Simulation summary

At the rigid-ion Morse (force field) level, α-cristobalite SiO2 (P41212) shows a shear modulus (Hill average) of 38.92 GPa, a Young's modulus (Hill average) of 66.31 GPa, an elastic constant C11 of 61.09 GPa, an elastic constant C12 of 8.75 GPa, an elastic constant C13 of -4.99 GPa and an elastic constant C33 of 40.58 GPa. Measurements on it find a shear modulus of 39.1 GPa (Hill average of Brillouin-scattering elastic constants), a Young's modulus of 65.2 GPa (single crystal, Brillouin scattering), a C11 of 59.4 GPa (single crystal, Brillouin scattering), a C12 of 3.8 GPa (single crystal, Brillouin scattering), a C13 of -4.4 GPa (single crystal, Brillouin scattering) and a C33 of 42.4 GPa (Brillouin scattering). According to DFT-PBEsol, Bi2O2Se (I4/mmm) has a hole mass (harmonic mean over directions) of 0.467 m_e. In the lab, it shows a hole mass of 2.41 m_e (single crystal, longitudinal, ARPES). At the DFT-HSE06 level, CdSe (Fm-3m) (+1.8% shear strain between [110] and [001]) (remark: doubtful) shows a calculated smallest direct gap of 1.727 eV. Experiment gives unstrained CdSe (α, P63mc) a band gap of 1.74 eV (298 K). At the DFT-r2SCAN level, Ba3ZrTi2O9 (Pmm2) (3 GPa) shows a volume of 13.4 Å³/atom. According to DFT-PBEsol, Cr3B4 (Immm) (-1.6% uniaxial strain along [001]) has a volume of 7.7 Å³/atom. In experiments on unstrained Cr3B4 (Immm), the volume is 8.20 Å³/atom (diffraction). According to r²SCAN+rVV10, AgAlO2 (I-42d) has a formation energy of -2.17 eV/atom. According to DFT-r2SCAN, ScBiSb2S3Te3 (Pm) has a calculated smallest direct gap of 0.946 eV. According to r²SCAN+rVV10, RbKSrCr2O8 (R3m) (+3% biaxial strain in the (0001) plane) has a calculated smallest direct gap of 3.317 eV. According to HSE12s, TiW5 (C2/m) has a density of states within about 0.2 eV of the Fermi level of 0.417 states/eV per atom. At the r²SCAN+D3(BJ) level, SnZrSe2Te2 (Cm) ((100) biaxial strain, ε∥ = -3.6%, ε⊥ = 0) shows a density of states within about 0.2 eV of the Fermi level of 0.237 states/eV per atom, an energy relative to the unstrained cell of 27.72 meV/atom and a mean in-plane stress, positive in tension of -4.433 GPa. According to DFT-PBEsol, Gd2Cu2In (P4/mbm) has a formation energy of -0.39 eV/atom. According to MACE-MPA-0 (machine-learned potential), Co7Ag (P-6m2) (remark: without LO-TO splitting) has a highest zone-center phonon frequency of 257 cm-1. At the DFT-r2SCAN level, KScTe2 (R-3m) shows an elastic Debye temperature of 227.1 K. According to DFT-r2SCAN, Rh5Co (Cmmm) (remark: doubtful: it includes the strain energy of another functional's geometry) has a formation energy of 0.03 eV/atom. At the PET-OMat-S (machine-learned potential) level, Pd9NiCu2 (P4/mmm) (remark: without LO-TO splitting) shows a highest zone-center phonon frequency of 221 cm-1. At the DFT-r2SCAN level, GaAl2PAs2 (Imm2) (under biaxial strain of -2% in the (100) plane) shows a volume of 21.4 Å³/atom.